Computed values

PbC4N6 (Pnma) by r2SCAN => Vzz(Pb) -6.67 ×10²¹ V/m², lead electric field gradient (EFG) asymmetry parameter 0.26
YMg6Ag6 (Immm) by r2SCAN => Vzz(Y) -1.08 ×10²¹ V/m², yttrium electric field gradient (EFG) asymmetry parameter 0.16
Br6 I1 Pa1 (#12) by r2SCAN+rVV10 => Bader partial charge averaged over Pa sites 2.41 e, Bader partial charge averaged over I sites 0.26 e, Bader partial charge averaged over Br sites -0.45 e
C4H8AgFN8 (#2) by r2SCAN+rVV10 => V/N 10 Å³ per atom; vs expt.: volume 10.10 Å³/atom (diffraction)
Nd(OH)3 (P63/m) by r2SCAN => G-modulus 26.6 GPa, Young modulus 71.0 GPa, Poisson coefficient 0.34, density 4.84 g/cm3, bulk modulus 70.6 GPa, universal anisotropy index (5G_V/GR + KV/KR − 6) 0.73; vs expt.: density 4920 kg/m³ (hexagonal)
Mo-Co-Ni compound Mo2CoNi (#25) by r2SCAN => elastic stiffness constant C11 398 GPa, elastic stiffness constant C12 133 GPa, elastic stiffness constant C13 169 GPa, elastic stiffness constant C22 424 GPa, elastic stiffness constant C23 141 GPa, elastic stiffness constant C33 434 GPa
BaGa2As2 (P21/c) by HSE06 + SOC => smallest principal electron effective mass 0.25 m₀, largest principal electron effective mass 0.91 m₀, conduction-band density-of-states effective mass 1.3 m₀, electron effective density of states (Nc) at 300 K 3.9e+19 cm^-3, effective mass of a hole (m*h) 0.61 m₀, hole effective mass along the lightest direction 0.45 m₀
V2RhPd (P4/mmm) by r2SCAN => d ln M/d ln V 5.26, bulk modulus 192 GPa
Sr2Ir4InGa3 (P-4m2) by r2SCAN => bulk resistivity times mean free path along the axis where the product is largest 45.8 ×10⁻¹⁶ Ω m²
magnesium rhodium iridium oxide Mg2RhIrO8 (#65) by r2SCAN => imaginary dielectric function ε2 (interband only) at 3 eV 3.3, imaginary dielectric function ε2 (interband only) at 5 eV 3.9
Cs-Rb-Cd-Pb compound Cs3RbCd2Pb2 (#6) by r2SCAN => Pb 6s electron count per atom (filled states) 1.8, Pb 6s-band center vs. VBM (occupied states) -7.86 eV, Pb 6p electron count per atom (filled states) 3.9, Pb 6p-band center vs. VBM (occupied states) -0.88 eV
Magnus' green salt (Pt(NH3)2Cl2) by r2SCAN+rVV10 => closest N–H contact distance 1.02 angstrom, closest Pt–N contact distance 2.05 angstrom, closest Pt–Cl contact distance 2.33 angstrom
Nb2Mn3Ru (P63/mmc) by r2SCAN => bulk modulus K 158 GPa
B2 C1 Ni2 Y1 (#139) by r2SCAN => avg. Bader vol. (Y) 13.2 Å^3, avg. Bader vol. (Ni) 12.0 Å^3, avg. Bader vol. (B) 6.6 Å^3, avg. Bader vol. (C) 14.2 Å^3
Ba-La-Sn compound BaLaSn2 (#63) by r2SCAN => V/N 36 Å³ per atom
Ba2NiAuN (P4/mmm) by HSE06 => calculated band gap in the presence of spin-orbit coupling 0.00 eV
Hf-Ni-Zn compound Hf2Ni3Zn (#99) by r2SCAN => lightness (L*) 74, a* coordinate in CIELAB color space 0.00, CIELAB yellow-blue coordinate b* -1, C*ab 1
ordered Cs0.5Rb0.5H (#123) by r2SCAN+rVV10 => electron effective mass in the ab plane 0.51 m₀, electron m* (∥ c) 0.48 m₀
indium sulfide InS (#166) by r2SCAN+rVV10 => electron effective mass in the ab plane 0.21 m₀, electron m* (∥ c) 0.15 m₀; vs expt.: InS (orthorhombic, Pnnm): electron mass 0.4 m_e
Sr-Zn-Ga compound Sr3ZnGa3 (#12) by r2SCAN => intraband plasma frequency 2.59 eV, vF,rms 3.27 ×10⁵ m/s, ρ·λ 26.0 ×10⁻¹⁶ Ω m², lowest Drude plasma frequency 1.94 eV, max. plasma freq. 3.39 eV, product of resistivity and electron mean free path along the most favourable axis 15.8 ×10⁻¹⁶ Ω m²
barium gold oxide Ba2AuO3 (#63) by r2SCAN => energy separation between the two highest valence bands 0.00 eV
LaScPd2 (P4/mmm) by r2SCAN => La 5d electron count per atom (filled states) 2.2, centre of gravity of the occupied La 5d states with respect to the Fermi energy -2.10 eV, La 4f electron count per atom (filled states) 0.2, centre of gravity of the occupied La 4f states with respect to the Fermi energy -1.92 eV, Sc 3d electron count per atom (filled states) 1.7, centre of gravity of the occupied Sc 3d states with respect to the Fermi energy -2.47 eV
Ruddlesden-Popper SrLa2Al2O7 (I4/mmm) by r2SCAN => elastic stiffness constant C11 292 GPa, elastic stiffness constant C12 120 GPa, elastic stiffness constant C13 136 GPa, elastic stiffness constant C33 230 GPa, elastic stiffness constant C44 118 GPa, elastic stiffness constant C66 138 GPa
Ca3Pd4Si4 (I-43m) by r2SCAN => Bader partial charge averaged over Ca sites 1.40 e, Bader partial charge averaged over Pd sites -1.15 e, Bader partial charge averaged over Si sites 0.10 e
strontium iridium germanide Sr2IrGe2 (#12) by r2SCAN => absorption cross section per unit volume of a small sphere in water from 400 to 700 nm 20 μm²/μm³, absorption cross section per unit volume of a small sphere in water from 700 to 1350 nm 7.7 μm²/μm³
barium silver fluoride Ba4AgF10 (#166) by r2SCAN => avg. Bader vol. (Ag) 15.7 Å^3, avg. Bader vol. (Ba) 24.0 Å^3, avg. Bader vol. (F) 15.8 Å^3
Pu2Cl5 (C2/c) by r2SCAN+U => convex hull distance ΔE_hull 0.0 meV/atom, density 6.06 g/cm3
silver nickel gallium fluoride AgNi2GaF8 (#65) by r2SCAN+U => V/N 12 Å³ per atom
Mg-Zr-Rh-Zn compound MgZrRhZn (#216) by r2SCAN => G-modulus 44.7 GPa, Young modulus 120 GPa, Poisson coefficient 0.34, density 7.00 g/cm3, bulk modulus 123 GPa, universal anisotropy index (5G_V/GR + KV/KR − 6) 0.69
Ta-Mn-Fe compound Ta2MnFe (#225) by r2SCAN => closest Ta–Fe contact distance 2.64 angstrom, closest Ta–Mn contact distance 2.64 angstrom
Ba2BiGa11O20 (Cm) by r2SCAN => V/N 13 Å³ per atom
Ti-Al-Sn compound Ti5AlSn3 (#193) by r2SCAN => Fermi-level density of states 0.61 per eV per atom